First-principles data

formula; symmetry; case; method; calculated band gap [eV]; measured
Nb₂CSi; Pmm2, no. 25; -; rMS-RPBEl; 0.00; -
Sr₄SeTe₃; Cmmm, no. 65; -; hybrid DFT (HSE06); 2.51; -
Cs₂Li₄PSb; Pmm2, no. 25; -; DFT (PBEsol); 0.70; -
MgHgZnCdTe₄; Cm, no. 8; biaxially strained by -3% in the (010) plane; DFT (PBEsol); 0.61; -
V₂PdSi₂; Immm, no. 71; using the Ti₂PdSi₂ cell parameters; hybrid DFT (HSE06); 0.00; -
SnGeO₄; Pmmm, no. 47; +1.5% [100] uniaxial strain; r2SCAN+rVV10; 1.48; -
InBiO₄; P2/c, no. 13; using the YBiO₄ cell parameters; hybrid DFT (HSE06); 0.81; -
MgPd₂As; Fm-3m, no. 225; -; DFT (PBEsol); 0.00; -
silicon ditelluride; Fd-3m, no. 227; -; hybrid DFT (HSE06); 0.00; -
CsSrAs; P4/nmm, no. 129; -; N12-SX; 1.59; -
TiSi₃C₄; R3m, no. 160; -; GFN1-xTB (tight binding); 0.68; -
rock salt zirconium(III) nitride; Fm-3m, no. 225; biaxially strained by -3% in the (111) plane; HSEsol; 0.00; unstrained ZrN (Fm-3m): band gap = 0 eV (a metal, no gap)